Co2B2O5 (P-1): calculated and measured properties

### Néel temperature
| source | value | notes |
|---|---|---|
| lab | 45 K | by magnetisation and heat capacity, on a single crystal |
| r2SCAN+U | 28 K | calculated |

### Volume
| source | value | notes |
|---|---|---|
| lab | 9.73 Å³/atom | diffraction |
| r2SCAN+U | 9.74 Å³/atom | calculated |
| GGA-PBE | 9.92 Å³/atom | calculated |
| r²SCAN | 9.64 Å³/atom | calculated |
| r2SCAN+U+rVV10 | 9.63 Å³/atom | calculated |